At the HSE06 level, Nb2VRh [P4/mmm] (+4.5% biaxial strain in the (001) plane) (remark: without LO-TO splitting) shows a highest optical phonon frequency at Γ of 277 1/cm.
At the HSE06 level, SSeZn₂ [P-4m2, #115] (at 3 GPa) (remark: without LO-TO splitting) shows a highest optical phonon frequency at Γ of 332 1/cm.
According to WC, LiPtScSi [F-43m, #216] (remark: without LO-TO splitting) has a highest optical phonon frequency at Γ of 406 1/cm.
According to GFN1-xTB (tight binding), B1 titanium carbide (+1.5% uniaxial strain along [001]) (remark: without LO-TO splitting) has a highest optical phonon frequency at Γ of 392 1/cm.
According to PET-MAD-S 1.6 (machine-learned potential), Al₃AsInP₂Sb [Amm2, #38] (at 1.5 GPa) (remark: without LO-TO splitting) has a highest optical phonon frequency at Γ of 400 1/cm.
According to PBEsol, CaCuFTe [P4/nmm, #129] (+1.5% biaxial strain in the (001) plane, other dimensions held) (remark: without LO-TO splitting) has a highest optical phonon frequency at Γ of 268 1/cm.
At the MACE-MPA-0 (machine-learned potential) level, NbTiZn [Imm2, #44] (remark: doubtful: it relaxed to a cell whose proportions differ from the given one's by over 8%; without LO-TO splitting) shows a highest optical phonon frequency at Γ of 216 1/cm.
At the PET-MAD-S 1.6 (machine-learned potential) level, Hf₅Pt₃ [P-4m2, #115] (+3% uniaxial strain along [001], other dimensions held) (remark: without LO-TO splitting) shows a highest optical phonon frequency at Γ of 222 1/cm.
According to r2SCAN, delafossite silver indium oxide [R-3m, #166] (-1.2% uniaxial strain along [1-100]) (remark: without LO-TO splitting) has a highest optical phonon frequency at Γ of 614 1/cm. As measured, unstrained AgInO2 (3-layer polytype, R-3m) has a highest zone-centre phonon of 614 cm⁻¹ (powder, Raman).
According to MACE-MPA-0 (machine-learned potential), Ir₂Ni [P-3m1, #164] (+2% uniaxial strain along [11-20]) (remark: without LO-TO splitting) has a highest optical phonon frequency at Γ of 221 1/cm.
At the PET-MAD-S 1.6 (machine-learned potential) level, IrPd₇ [Fm-3m, #225] (remark: without LO-TO splitting) shows a highest optical phonon frequency at Γ of 242 1/cm.
At the vdW-DF level, In₂LiPt [Fm-3m, #225] (remark: without LO-TO splitting) shows a highest optical phonon frequency at Γ of 275 1/cm.
At the HSE06 level, Ag₂SSiSrTe₃ [Cm, #8] (remark: without LO-TO splitting) shows a highest optical phonon frequency at Γ of 508 1/cm.
At the r2SCAN+D3(BJ) level, BrCa₄ClH₆ [C2/m, #12] (remark: without LO-TO splitting) shows a highest optical phonon frequency at Γ of 1179 1/cm.
At the HSE06 level, Hf3Zn2In [P4/mmm] (+1% uniaxial strain along [001], other dimensions held) (remark: without LO-TO splitting) shows a highest optical phonon frequency at Γ of 178 1/cm.
At the r2SCAN level, As₄Hg₂SiSn [I-42m, #121] (remark: without LO-TO splitting) shows a highest optical phonon frequency at Γ of 378 1/cm.
According to HSE06, Ga3AlPAs3 [Amm2] (+0.75% biaxial strain in the (001) plane) (remark: without LO-TO splitting) has a highest optical phonon frequency at Γ of 377 1/cm.
According to r2SCAN+D3(BJ), 1T-Gd2CCl2 [P-3m1] (remark: without LO-TO splitting) has a highest optical phonon frequency at Γ of 509 1/cm.
According to LDA, BN [F-43m] (remark: without LO-TO splitting) has a highest optical phonon frequency at Γ of 1077 1/cm. As measured, it has a highest zone-centre phonon of 1054 cm⁻¹.
According to HSE06, Ge₄PbSn [Imm2, #44] (+6.75% shear strain between [010] and [100]) (remark: without LO-TO splitting) has a highest optical phonon frequency at Γ of 277 1/cm.
At the r2SCAN level, Ag2CdPbS2Se2 [Fmm2] (+3.6% shear strain between [100] and [010]) (remark: without LO-TO splitting) shows a highest optical phonon frequency at Γ of 267 1/cm.
At the GFN1-xTB (tight binding) level, CGe₅Si₂ [P3m1, #156] (remark: without LO-TO splitting) shows a highest optical phonon frequency at Γ of 693 1/cm.
At the PET-OMat-S (machine-learned potential) level, SrAg5 [F-43m] (remark: without LO-TO splitting) shows a highest optical phonon frequency at Γ of 202 1/cm.
At the PBEsol level, CdCu₂SSe₃Sn [Cm, #8] (+3% uniaxial strain along [010]) (remark: without LO-TO splitting) shows a highest optical phonon frequency at Γ of 305 1/cm.